Computed values

DFT (PBE) gives the (110) surface of VNiSi (F-43m) (3.9 Å film) a largest local magnetic moment (spin contribution) of 0.962 Bohr magnetons. r²SCAN+D3(BJ) predicts that the (10-11) face of In (indium metal) (R-3m, No. 166) (14.4 Å film) has an electron work function of 3.92 eV. Measurements on In (tetragonal, In type, I4/mmm) find a work function of 4.08 eV. optB88-vdW gives ferrite (elemental iron) a mean density of states in a window of roughly ±0.4 eV centred on EF of 0.923 states/eV per atom, a spin polarisation of the electronic states near the Fermi level of 32.38 %, a GH of 67.50 GPa, a Hill-averaged Young's modulus of 183.4 GPa, an elastic modulus C11 of 297.2 GPa and an elastic modulus C12 of 174.9 GPa. In the lab, Fe (Im-3m) shows a shear modulus of 82 GPa (α bcc), a Young's modulus of 205 GPa (polycrystal, mean of compiled measurements), a C11 of 234 GPa (bcc, single crystal, 298 K) and a C12 of 141 GPa (α, single crystal). HSE06+D3(BJ) gives Sb2Se3 (antimony(III) selenide) (Pnma, No. 62) a calculated electronic band gap of 1.23 eV. Experiment gives Sb2Se3 (Pnma) a band gap of 1.2 eV (orthorhombic, 0 K, approximate). LDA (VWN) gives FeCoB (Fmmm) a calculated electronic band gap of 0.00 eV. DFT (LDA) gives a neutral Mo antisite on the W site in MoS3TeW (P3m1, No. 156) (24-atom cell, from the pure elements) (remark: doubtful: it includes the strain energy of another functional's geometry) a formation energy of -0.23 eV. PET-MAD-S 1.6 (machine-learned potential) predicts that AlAs2In2P (Pm, No. 6) has a GH of 30.93 GPa, a Hill-averaged Young's modulus of 79.79 GPa and a highest Γ-point phonon frequency of the simulation cell of 409.4 cm^-1. BLYP predicts that a (110)-oriented half-Heusler PdSbSc surface (F-43m, No. 216) (11.1 Å film) has an electron work function of 3.59 eV. DFT (PBEsol) predicts that the (010) surface of Ge5Si (Imm2) (12.0 Å film, hydrogen-capped) has a CBM depth below vacuum of 3.64 eV. DFT (PBE) gives the (010) face of mohite (dicopper tin trisulfide) (5.7 Å film) (remark: doubtful: so small a gap may close between the k-points) a calculated electronic band gap of 0.03 eV. DFT (r2SCAN) gives a neutral O-site vacancy (site 5 of 6) in Ba2O9SrTi3 (Pmm2, No. 25) (30-atom cell) (remark: doubtful: the moment doesn't fit the electron count, so bands are partly filled on this k-mesh) a total spin moment per cell of 1.757 Bohr magnetons and a largest local magnetic moment (spin contribution) of 0.228 Bohr magnetons. DFT (PBEsol) gives HfN2W (P-6m2, No. 187) a cell volume per atom of 10.8 Å³/atom. MACE-MPA-0 (machine-learned potential) predicts that AlGaLi2O4 (C222_1, No. 20) has a ΔHf of -2.51 eV/atom. DFT (PBE) predicts that a (10-10)-oriented wurtzite indium monoantimonide surface (12.1 Å film) has an ionization potential of 4.55 eV. Experimentally, InSb (F-43m) has an ionisation energy of 4.8 eV (photoemission threshold). DFT (r2SCAN) predicts that an atomically thin sheet of O2PbSn (P4/nmm, No. 129) (1 layer) (remark: doubtful) has an ionization potential of 4.44 eV. DFT (r2SCAN) gives a neutral Hf-site vacancy (site 3 of 3) in HfTi (Cm, No. 8) (36-atom cell) (remark: doubtful: the average over energy may be far from the value at the Fermi level itself, and can even change the other way) a mean density of states in a window of roughly ±0.4 eV centred on EF of 1.028 states/eV per atom. hybrid DFT (HSE06) gives the (110) face of galena (lead sulphide) (10.6 Å film) an ionization potential of 4.65 eV. In experiments on PbS (Fm-3m), the ionisation energy is 5 eV (photoemission threshold). SevenNet-0+D3(BJ) (machine-learned potential) predicts that Cl8HfSn (P2, No. 3) has a bulk modulus B of 13 GPa. HSE06@PBE predicts that a (010)-oriented monoclinic zirconium oxide surface (P2_1/c, No. 14) (10.4 Å film) has a calculated electronic band gap of 3.46 eV. Measurements on bulk ZrO2 (P21/c) find a band gap of 5.3 eV. PBE+D3 gives the (11-20) surface of Li3Sb (P63/mmc) (11.4 Å film) a CBM depth below vacuum of 3.52 eV. In the lab, Li3Sb (hexagonal, P63/mmc) shows an electron affinity of 2.9 eV (n-type photocathode). PW91 predicts that a (100)-oriented Ag2Y surface (I4/mmm, No. 139) (9.1 Å film) (remark: doubtful: it includes the strain energy of another functional's geometry) has an E_surf of 1.22 J m-2. DFT (r2SCAN) predicts that TaNbV2O10 (Pm) has a cell volume per atom of 15.2 Å³/atom. rSCAN gives a neutral Al-on-Sb antisite (site 2 of 2) in Al2Ga2AsPSb2 (Pm) (32-atom cell, from the pure elements) (remark: doubtful: it includes the strain energy of another functional's geometry) a formation energy of 2.03 eV. MS2 predicts that a neutral Pt-site vacancy (site 4 of 5) in Pt5S4Se6 (P1, No. 1) (30-atom cell, from the pure elements) (remark: doubtful: it includes the strain energy of another functional's geometry) has a formation energy of 3.03 eV.